Task: estimate the CHGNet 0.3.0+D3(BJ) (machine-learned potential) result for C2N2Se [Pbca] (remark: doubtful: it relaxed to a cell whose proportions differ from the given one's by over 8%).
Answer: volume 18 Å³/atom
In the lab, C2N2Se (Pbca) shows a volume of 20.38 Å³/atom (diffraction).

Q: What does r2SCAN give for spinel CdIn2O4 [Fd-3m] (at 12 GPa)?
A: The volume is 13 Å³/atom.
When CdIn2O4 (Fd-3m) at ambient pressure is measured, the volume is 13.75 Å³/atom (diffraction).

Task: estimate the PBEsol result for ZrLiGe [I4/mmm].
Answer: volume 17 Å³/atom

Q: What does HISS give for Zr6Ge2N [P-31m] (+2% biaxial strain in the (11-20) plane)?
A: The volume is 21 Å³/atom.

Task: estimate the CHGNet 0.3.0 (machine-learned potential) result for MgHg2F6 [P-31m].
Answer: volume 15 Å³/atom

Task: estimate the r2SCAN result for BiSnAg2Au [P3m1].
Answer: volume 24 Å³/atom

Q: What does PET-OMat-S+D3(BJ) (machine-learned potential) give for Hf2TiS5Se [Cm]?
A: The volume is 21 Å³/atom.

Q: What does r2SCAN give for V4Te3Se5 [Pm]?
A: The volume is 22 Å³/atom.

Task: estimate the PET-OMat-S (machine-learned potential) result for Au5Mn [Amm2] (remark: not the ground state).
Answer: volume 18 Å³/atom

Q: What does rSCAN give for CoLiCs2C6N6 [Fm-3m]?
A: The volume is 18 Å³/atom.

Q: What does LDA give for La2Pt3In3 [Amm2]?
A: The volume is 22 Å³/atom.

Q: What does r2SCAN give for In4AuPd5 [P4/mmm] (+2% biaxial strain parallel to (100))?
A: The volume is 17 Å³/atom.

Task: estimate the PBEsol result for CsLaSTe [R3m].
Answer: volume 36 Å³/atom

Q: What does PBEsol give for Ti2PdNiSi4 [Pm]?
A: The volume is 13 Å³/atom.

Task: estimate the PBEsol result for GaScGd [I4/mmm].
Answer: volume 24 Å³/atom

Q: What does r2SCAN give for CaCoAs2 [P4/nmm] (at 6 GPa)?
A: The volume is 17 Å³/atom.

Q: What does PBEsol give for CaBa3S4 [I4/mmm]?
A: The volume is 30 Å³/atom.

Task: estimate the PET-OMat-S (machine-learned potential) result for RuNb3Zr [R3m].
Answer: volume 18 Å³/atom

Q: What does AM05 give for Hf2PtNiSi4 [Pm] (+0.75% biaxial strain in the (001) plane)?
A: The volume is 15 Å³/atom.

Q: What does PET-OMat-S (machine-learned potential) give for SrSn3Ti4O12 [Amm2]?
A: The volume is 14 Å³/atom.

Task: estimate the r2SCAN result for AlCuCo [P3m1].
Answer: volume 12 Å³/atom

Q: What does r2SCAN give for HfCaCl6 [R-3]?
A: The volume is 27 Å³/atom.

Q: What does r2SCAN give for LiGeBiSe3 [P3m1] (P3m1 ordered phase, 33% dissimilar pairs)?
A: The volume is 24 Å³/atom.

Q: What does PBEsol give for Ag3Co3W2 [Amm2] (pressure: 7.5 GPa)?
A: The volume is 14 Å³/atom.